Calculated properties

According to DFT-PBE, the (11-20) surface of In2CO [R3m] (9.2 Å film) has a calculated band gap of 0.0 eV.
According to PET-OMAD-S (machine-learned potential), the (100) facet of Au₃CuSn₄ [C2/m] (16.2 Å slab) has a specific surface energy of 1.0 J/m2.
According to rSCAN, the (100) facet of Pb₂SSe [Pmn2₁] (8.6 Å slab) has a calculated smallest direct gap of 1.360 eV. Experimentally, bulk PbS0.5Se0.5 (alloy, Fm-3m) has a band gap of 0.33 eV (300 K).
At the DFT-r2SCAN level, GeCSi₄ [C222₁] shows a formation energy from the elements of 0.1 eV atom⁻¹.
At the DFT-PBE level, Ge3Si2C3 [P3m1] shows a mean atomic volume of 14 A^3/atom.
According to DFT-r2SCAN, the (11-20) surface of ZnSiN2 [P3m1] (6.1 Å film) has a specific surface energy of 1.2 J/m2.
According to RPBE, KAgAlF₅ [Pmmm] (remark: doubtful: the cell and its end members may not have kept one structure) has a mixing energy relative to K₂AlF₅ and Ag₂AlF₅ in the P4/mmm structure of -2.513 meV per atom.
At the DFT-PBEsol level, WGeSi [I4mm] shows a formation energy from the elements of -0.2 eV atom⁻¹.
According to DFT-PBEsol, Ta₂W₂C₃N [Fmm2] has a mean atomic volume of 11 A^3/atom.
According to DFT-PBE, CsCl-type CsH [Pm-3m] has an a-axis lattice constant of 3.848 angstrom, a density of 3.902 g/cm3, a nearest-neighbor distance averaged over all atoms of 3.333 angstrom and a closest atom–atom distance of 3.333 angstrom. In the lab, CsH (Pm-3m) shows a = 3.82 Å (powder, 100 K). In the lab, CsH (Fm-3m) shows a density of 3.4 g/cm³ (298 K).
According to DFT-HSE06, Mg₂ZnO₃ [P3̄m1] has a calculated maximum gap around the Fermi energy of 4.926 eV and a calculated ε(lowest unoccupied) − ε(highest occupied) of 4.926 eV.
According to DFT-r2SCAN, Nowotny–Juza LiZnAs has a mean atomic volume of 17 A^3/atom.
At the optB86b-vdW level, Ta2AsP [Imm2] (remark: doubtful: it includes the strain energy of another functional's geometry) shows a formation energy from the elements of -0.7 eV atom⁻¹.
According to DFT-PBE, the (110) facet of L21 Co₂FeSi (6.0 Å slab) has a net magnetization of 1.2 μB/atom.
According to HSE06@PBE, NaAgTe [P4/nmm] has a calculated maximum gap around the Fermi energy of 1.165 eV and a calculated ε(lowest unoccupied) − ε(highest occupied) of 1.165 eV.
According to PBE+D3, the (100) facet of AgCu₂AuSn₂ [I4mm] (8.4 Å slab) has a work function Φ of 4.4 eV.
At the DFT-r2SCAN level, a 2D sheet of MoWS₄ shows an ionization energy of 6.0 eV.
According to GFN1-xTB (tight binding), SiGe₃ [P4̄m2] has a compression modulus of 72 GPa.
According to MS2, the (110) surface of chalcopyrite CuGaSe2 [I-42d] (7.9 Å film) (remark: doubtful: it includes the strain energy of another functional's geometry) has a specific surface energy of 0.4 J/m2.
According to DFT-PBE, Bi substituting for Mg (site 2 of 2) in Mg2CdZnO4 [Pm] (12.5% Bi) has a calculated maximum gap around the Fermi energy of 1.560 eV and a calculated ε(lowest unoccupied) − ε(highest occupied) of 0.000 eV.
According to PBE+D3(BJ), TaSnSe4 [P2/m] has an a-axis lattice constant of 5.902 angstrom, a b-axis lattice constant of 3.628 angstrom, a cell length c of 6.765 angstrom, a density of 7.058 g/cm3, a nearest-neighbor distance averaged over all atoms of 2.620 angstrom and a lattice parameter β (conventional cell) of 91.25 °.
At the r2SCAN+SOC level, W_Ti in TiTaC₂ [Pmmn] (substituted fraction x = 1/8) shows an electronic DOS in a window of about ±0.4 eV centered on the Fermi energy of 0.282 states/eV per atom.
According to DFT-PBEsol, PtSn₄ [Ccce] has an a-axis lattice constant of 6.421 angstrom, a b-axis lattice constant of 11.41 angstrom, a cell length c of 6.380 angstrom, a density of 9.523 g/cm3, a nearest-neighbor distance averaged over all atoms of 2.787 angstrom and a closest atom–atom distance of 2.787 angstrom. As measured, it has a = 6.419 Å (298 K, Bond X-ray diffractometry, on the paper's own axes).
At the DFT (LDA) level, ZrSnHf2Si2O12 [C2] shows a calculated band gap of 3.8 eV.
At the DFT-HSE06 level, neutral V_W in a sheet of WS₂ (36-site supercell) (remark: doubtful) shows a calculated maximum gap around the Fermi energy of 0.796 eV.
At the PBE+D3(BJ) level, Ga8Te2Se3S3 [P3m1] shows an a-axis lattice constant of 3.791 angstrom and a cell length c of 31.70 angstrom.
At the DFT-PBEsol level, BC2P [Pmm2] shows a mean atomic volume of 8 A^3/atom.
According to rev-vdW-DF2, a 2D sheet of Hf₃SSe₅ [Cm] (2L) has a calculated smallest direct gap of 0.788 eV.
At the MACE-MPA-0 (machine-learned potential) level, HfTaZr₆Si₈ [Pm] shows a formation energy from the elements of -0.9 eV atom⁻¹.
According to DFT-PBEsol, the (112̄0) facet of AgCuBr₂ [R3m] (8.4 Å slab) has an E_vac − E_CBM of 4.3 eV.
According to DFT-PBEsol, the (110) facet of Pb₄SnSe₅ [I4/mmm] (6.1 Å slab) has an ionization energy of 4.2 eV.
At the PBEsol+D3(BJ) level, the (100) facet of In₂S₂Se [C2] (19.8 Å slab) shows an ionization energy of 6.0 eV.